{"compound": "RbNaMg2Sb2", "space_group": "P4mm", "method": "PBEsol", "average volume per atom [Å³/atom]": 31.1}
{"compound": "Pt5Pd", "space_group": "Cmmm", "method": "MS0", "average volume per atom [Å³/atom]": 14.7}
{"compound": "Ga3AsSb2", "space_group": "Imm2", "method": "PET-MAD-S 1.6 (machine-learned potential)", "average volume per atom [Å³/atom]": 26.7}
{"compound": "Cd2SeTe", "space_group": "P4/mmm, tetragonal", "method": "PBEsol", "average volume per atom [Å³/atom]": 24.7}
{"compound": "V4W", "space_group": "R-3m, rhombohedral", "system": "pressure: 12 GPa", "method": "HSE06", "average volume per atom [Å³/atom]": 12.9}
{"compound": "ScZnGaAl", "space_group": "Pmmm, orthorhombic", "method": "HSE06", "average volume per atom [Å³/atom]": 16.9}
{"compound": "Cs5HBr2F2", "space_group": "C2/m, monoclinic", "method": "PBEsol", "average volume per atom [Å³/atom]": 34.5}
{"compound": "CsKPdO2", "space_group": "C2/m, monoclinic", "method": "r2SCAN", "average volume per atom [Å³/atom]": 18.7}
{"compound": "TiO2", "space_group": "P3221", "method": "rigid-ion Morse (force field)", "average volume per atom [Å³/atom]": 19.2, "measured": "TiO2 (P42/mnm): volume 10.41 Å³/atom (diffraction)"}
{"compound": "Al6PAs5", "space_group": "P3m1, trigonal", "method": "GFN1-xTB (tight binding)", "average volume per atom [Å³/atom]": 21.6}
{"compound": "tellurium disulfide (TeS2)", "space_group": "C2, monoclinic", "system": "+1.2% equibiaxial strain in (100)", "method": "r2SCAN+D4", "average volume per atom [Å³/atom]": 27.7}
{"compound": "In2Al3As3P2", "space_group": "Imm2, orthorhombic", "method": "r2SCAN", "average volume per atom [Å³/atom]": 24.0}
{"compound": "Cs2SnCl4I2", "space_group": "I4/mmm, tetragonal", "method": "SCAN0", "average volume per atom [Å³/atom]": 35.7}
{"compound": "CaHgO2", "space_group": "P63/mmc, hexagonal", "method": "PBEsol", "average volume per atom [Å³/atom]": 17.2}
{"compound": "Cu3Rh2Pt", "space_group": "P3m1, trigonal", "method": "MS2", "average volume per atom [Å³/atom]": 12.8}
{"compound": "YPt2Ag3", "space_group": "Imm2, orthorhombic", "method": "HSE06", "average volume per atom [Å³/atom]": 18.6}
{"compound": "half-Heusler LiAlGe", "method": "PET-OMAD-S (machine-learned potential)", "average volume per atom [Å³/atom]": 17.6, "measured": "volume 17.81 Å³/atom (293 K, diffraction)"}
{"compound": "Sr2HgO2Cl2", "space_group": "C2/m", "method": "r2SCAN", "average volume per atom [Å³/atom]": 22.1}
{"compound": "CsK3Au2BiSb", "space_group": "Pm, monoclinic", "method": "PBEsol", "average volume per atom [Å³/atom]": 35.6}
{"compound": "Cd3MoN4", "space_group": "Pmn21", "method": "r2SCAN", "average volume per atom [Å³/atom]": 15.2}
{"compound": "BaIrNiZn", "space_group": "R3m, rhombohedral", "method": "r2SCAN+rVV10", "average volume per atom [Å³/atom]": 21.5}
{"compound": "Tl2HfBr2I4", "space_group": "C2/m, monoclinic", "method": "r2SCAN", "average volume per atom [Å³/atom]": 38.6}
{"compound": "Sn2PbSi", "space_group": "I-42d, tetragonal", "system": "+2% [110] uniaxial strain", "method": "HSE06", "average volume per atom [Å³/atom]": 32.4}
{"compound": "Ta3P5", "space_group": "Cmcm, orthorhombic", "method": "r2SCAN", "average volume per atom [Å³/atom]": 18.9}